Simulation summary

schafarzikite-type O4Sb2Zn by HSE06 hybrid DFT → calculated smallest direct gap 3.59 eV
SrSn3S4 in Cmc21 by HSE06 hybrid DFT → calculated smallest direct gap 1.53 eV
Be2MgMoO6 in R-3, no. 148 by HSE06 hybrid DFT → calculated smallest direct gap 3.75 eV
tetragonal O3SrTi in I4/mcm, no. 140 by HSE06 hybrid DFT → calculated smallest direct gap 3.39 eV; vs experiment: band gap 3.2 eV (single crystal, 4.2 K, spectroscopic ellipsometry)